DFT results

compound, space group, theory, result, measured
Mg₄Ni₆Ge₂AsO₁₆, No. 160, r2SCAN+U, calculated density 5.29 g/cc; energy above the lowest-energy combination of other phases 69 meV atom⁻¹; electronic DOS g(E_F) 0.28 per eV per atom, -
BeAs, No. 63, DFT (r2SCAN), calculated density 3.92 g/cc; cohesion energy 3.43 eV atom⁻¹; electronic DOS g(E_F) 0.066 per eV per atom, -
Mn₇Fe₂S₈, No. 166, DFT (r2SCAN), calculated density 3.86 g/cc; energy above the lowest-energy combination of other phases 126 meV atom⁻¹; cohesion energy 4.13 eV atom⁻¹, -
CuCl2, Pbca, DFT (r2SCAN), calculated density 3.33 g/cc; energy above the lowest-energy combination of other phases 32 meV atom⁻¹; cohesion energy 2.89 eV atom⁻¹, "CuCl2 (C2/m): density 3.386 g/cm³ (anhydrous), cohesive energy 2.85 eV per atom (heats of formation)"
GeSbSe, No. 12, rev-vdW-DF2, calculated density 5.34 g/cc; energy above the lowest-energy combination of other phases 110 meV atom⁻¹; electronic DOS g(E_F) 0.05 per eV per atom, -
CsHo2Te3, R3m, DFT-PBEsol, calculated density 6.95 g/cc; electronic DOS g(E_F) 0.27 per eV per atom, -
Ta3Sn, Pm-3n, r2SCAN+rVV10, calculated density 14.96 g/cc; energy above the lowest-energy combination of other phases -6 meV atom⁻¹; cohesion energy 7.15 eV atom⁻¹; electronic DOS g(E_F) 1.22 per eV per atom, -
Ta₇Nb₁₁Te₂₄, No. 10, rev-vdW-DF2, calculated density 8.87 g/cc; energy above the lowest-energy combination of other phases 66 meV atom⁻¹; electronic DOS g(E_F) 0.55 per eV per atom, -
NaAgSe₂, No. 12, r2SCAN+rVV10, calculated density 4.73 g/cc; energy above the lowest-energy combination of other phases 94 meV atom⁻¹; cohesion energy 2.89 eV atom⁻¹; electronic DOS g(E_F) 0.16 per eV per atom, -
Sm₂NiTiO₆, No. 14, r2SCAN+U, calculated density 7.16 g/cc, -
thallous selenite, No. 147, r2SCAN+rVV10, calculated density 7.43 g/cc; cohesion energy 3.56 eV atom⁻¹, -
ordered In₀.₂₅Al₀.₇₅N, No. 215, DFT (r2SCAN), calculated density 4.52 g/cc; energy above the lowest-energy combination of other phases 81 meV atom⁻¹; cohesion energy 5.21 eV atom⁻¹, -
ordered Mg₀.₅Cd₀.₅In, No. 123, r2SCAN+rVV10, calculated density 6.70 g/cc; energy above the lowest-energy combination of other phases 19 meV atom⁻¹; cohesion energy 2.17 eV atom⁻¹; electronic DOS g(E_F) 0.38 per eV per atom, -
LiSi₅C₅, No. 156, DFT (r2SCAN), calculated density 2.88 g/cc; cohesion energy 5.96 eV atom⁻¹, -
cadmium monosulfide, No. 194, r2SCAN+D4, calculated density 5.02 g/cc; energy above the lowest-energy combination of other phases 73 meV atom⁻¹, "CdS (hexagonal, P63mc): density 4.82 g/cm³ (298 K)"
Ag3Cu8AuO6, P-1, r2SCAN+U, calculated density 7.17 g/cc; energy above the lowest-energy combination of other phases 107 meV atom⁻¹, -
beryllium orthosilicate, No. 82, DFT (r2SCAN), calculated density 3.07 g/cc; energy above the lowest-energy combination of other phases 109 meV atom⁻¹; cohesion energy 6.28 eV atom⁻¹, Be2SiO4 (R-3): density 2.96 g/cm³
Sc₂Tc₃Rh, No. 194, DFT (r2SCAN), calculated density 8.12 g/cc; energy above the lowest-energy combination of other phases 61 meV atom⁻¹; cohesion energy 5.85 eV atom⁻¹; electronic DOS g(E_F) 0.56 per eV per atom, -
ZnNi₃O₄, No. 221, r2SCAN+U, calculated density 6.83 g/cc; energy above the lowest-energy combination of other phases 28 meV atom⁻¹, -
FeHfTe, No. 216, DFT (r2SCAN), calculated density 11.03 g/cc; energy above the lowest-energy combination of other phases 282 meV atom⁻¹; cohesion energy 4.77 eV atom⁻¹, -
scandium sesquitelluride, No. 12, optB86b-vdW, calculated density 5.33 g/cc; energy above the lowest-energy combination of other phases 31 meV atom⁻¹; electronic DOS g(E_F) 0.04 per eV per atom, Sc2Te3 (hexagonal): density 5.29 g/cm³ (298 K)
scandium sesquioxide, No. 60, DFT (r2SCAN), calculated density 4.06 g/cc; cohesion energy 7.10 eV atom⁻¹, "Sc2O3 (Ia-3): density 3.86 g/cm³ (calculated theoretical (pore-free) density), cohesive energy 7.03 eV per atom (with the zero-point motion left in, extrapolated to 0 K, from enthalpies of formation and atomisation)"
CuSc₆N₄, No. 139, DFT (r2SCAN), calculated density 4.37 g/cc; energy above the lowest-energy combination of other phases 37 meV atom⁻¹; cohesion energy 5.91 eV atom⁻¹; electronic DOS g(E_F) 0.25 per eV per atom, -
PbSn3O8, Immm, r2SCAN+rVV10, calculated density 7.68 g/cc; energy above the lowest-energy combination of other phases 12 meV atom⁻¹; cohesion energy 4.73 eV atom⁻¹, -
Be₂Nb₂O₇, No. 2, DFT (r2SCAN), calculated density 4.56 g/cc; energy above the lowest-energy combination of other phases 34 meV atom⁻¹; cohesion energy 6.56 eV atom⁻¹, -
AlAs₇, No. 19, r2SCAN+rVV10, calculated density 4.43 g/cc; cohesion energy 3.13 eV atom⁻¹, -
AgAl₂SbTe₂, No. 119, r2SCAN+rVV10, calculated density 4.98 g/cc; energy above the lowest-energy combination of other phases 22 meV atom⁻¹; cohesion energy 3.40 eV atom⁻¹, -
CaC6, P6/mmm, DFT (r2SCAN), calculated density 2.56 g/cc; energy above the lowest-energy combination of other phases 40 meV atom⁻¹; cohesion energy 6.89 eV atom⁻¹; electronic DOS g(E_F) 0.22 per eV per atom, -
Pt₂SiS₆, No. 12, r2SCAN+rVV10, calculated density 5.85 g/cc; energy above the lowest-energy combination of other phases 25 meV atom⁻¹; cohesion energy 4.49 eV atom⁻¹, -
LuY₂Ga₃O₉, No. 185, DFT (r2SCAN), calculated density 6.45 g/cc; energy above the lowest-energy combination of other phases 36 meV atom⁻¹; cohesion energy 6.10 eV atom⁻¹, -
LiPd₂Be₁₅, No. 187, DFT (r2SCAN), calculated density 3.60 g/cc; energy above the lowest-energy combination of other phases 30 meV atom⁻¹; cohesion energy 3.89 eV atom⁻¹; electronic DOS g(E_F) 0.14 per eV per atom, -
tetragonal calcium dichloride, -, DFT (r2SCAN), calculated density 2.16 g/cc; cohesion energy 4.28 eV atom⁻¹, "CaCl2 (Pnnm): density 2.15 g/cm³ (given as specific gravity), cohesive energy 291.5 kcal/mol"